DFT results

At the HSE06 level, LaZrNO2 [Pnma] shows a calculated widest gap near the Fermi level of 2.839 eV and a calculated gap between filled and empty levels of 2.839 eV. When LaZrNO2 (Pnma) is measured, the band gap is 2.8 eV.
At the PBEsol level, Nb substituting for Al in V3Al [Pm-3n] (12.5% Nb) shows a density of states within about 0.4 eV of the Fermi level of 1.355 states/eV per atom.